Simulation summary

Crystal; Symmetry; System; experiment; Functional; Remark; Volume [Å³/atom]
rhombohedral TaW2N3; No. 155; -; -; r2SCAN; -; 10.4
triclinic CsB3S5; No. 1; uniaxial strain ε = +3% along [100]; -; MACE-MPA-0 (machine-learned potential); -; 24.6
cubic Cr3In; No. 223; -; -; r2SCAN; -; 13.4
trigonal Bi2O3; No. 159; -; Bi2O3 (P-421c): volume = 16.88 Å³/atom (diffraction); PBEsol; -; 15.3
tetragonal Cu2CdHfSe4; No. 121; uniaxial strain ε = +1% along [001]; -; HSE06; -; 24.8
W3Pt; Pm-3n; -; -; r2SCAN; -; 15.8
monoclinic C10H8As3O6Ta; No. 5; -; -; HSE06+D3; -; 14.0
orthorhombic Zr2IrSi2; No. 71; -; -; r2SCAN; -; 16.7
monoclinic Mg3Sc2Co2; No. 12; uniaxial strain ε = -0.8% along [001]; -; PET-OMat-S (machine-learned potential); -; 18.6
orthorhombic B2NP; No. 31; -; -; SOGGA11; -; 8.5
tetragonal MgC2; No. 136; -; -; rev-vdW-DF2; -; 12.7
orthorhombic RhIn2; No. 69; -; -; PBEsol; doubtful: it relaxed to a cell whose proportions differ from the given one's by over 8%; 20.8
L12 Pt3Sn; No. 221; uniaxial strain ε = -2% along [111]; unstrained Pt3Sn (Pm-3m): volume = 16.00 Å³/atom (diffraction); r²SCAN-L; -; 16.6
tetragonal Mg2Cu; No. 123; -; Mg2Cu (Fddd): volume = 18.22 Å³/atom (diffraction); vdW-DF2; -; 21.1
rhombohedral Sc4PdPt3; No. 166; -; -; SG4; -; 17.4
orthorhombic CsLuCdS3; No. 63; -; -; PBEsol; -; 27.0